MACE-MPA-0 (machine-learned potential) predicts that ordered Zn1.5Cd0.5Sn0.5Si0.5O4 (space group R3m) has an isotropic shear modulus μ (Hill approximation) of 24.81 GPa, a Hill-averaged Young's modulus of 70.55 GPa, a C11 of 204.5 GPa, a C12 of 137.6 GPa, a C13 of 117.9 GPa and a C33 of 204.3 GPa.

LAK gives ordered AlP0.25As0.5Sb0.25 (space group Pm) (uniaxial strain ∥ [001]: +2.4%) a CBM effective mass of 0.32 m₀.

PBE gives Hg2SSe (space group P3m1) (-0.75% biaxial strain in the (0001) plane) a strain energy per atom of 0.999 meV atom⁻¹ and a mean in-plane stress (negative in compression) of -0.600 GPa.

LDA gives ordered Sn0.5Ge2.5N4 (space group R-3m) (under an applied pressure of 2 GPa) a relative volume change of -0.808 %.

HSE06 predicts that a two-dimensional (2D) nanosheet of CrSBr has an ionization energy of 6.91 eV.

PBEsol predicts that a two-dimensional (2D) nanosheet of InCr3O4Cl4 (+1.5% in-plane biaxial strain) (remark: doubtful) has an electron affinity (EA) of 4.74 eV.

LAK gives CsMoH3 (space group Pm-3m) (remark: doubtful) a near-Fermi-level density of states (DOS, window half-width ≈ 0.2 eV) of 0.126 states/eV per atom and a DOS spin polarization near EF of 32.32 %.

r2SCAN gives Ga2MoO6 (space group P4_2/mnm) a bulk modulus B0 of 220 GPa.

PBE gives MnFeCo2Ni4 (space group Pmm2) (uniaxial strain ∥ [100]: +2%) a longest Co–neighbour distance in the first coordination sphere of 2.548 angstrom and an avg. transverse strain εT of -0.656 %.

PBE gives ScZr4Fe5In5 (space group R3m) a unit-cell edge length a of 4.419 angstrom and a unit cell dimension c of 54.52 angstrom.

GLLB-SC predicts that In5AlN6 (space group Cm) (under an applied pressure of 5 GPa) has a calculated minimum direct band gap of 1.010 eV.

r2SCAN predicts that LiPt7 (space group Fm-3m) has a volume per atom of 14.8 Å³ per atom. In the lab, it shows a volume of 14.41 Å³/atom (diffraction).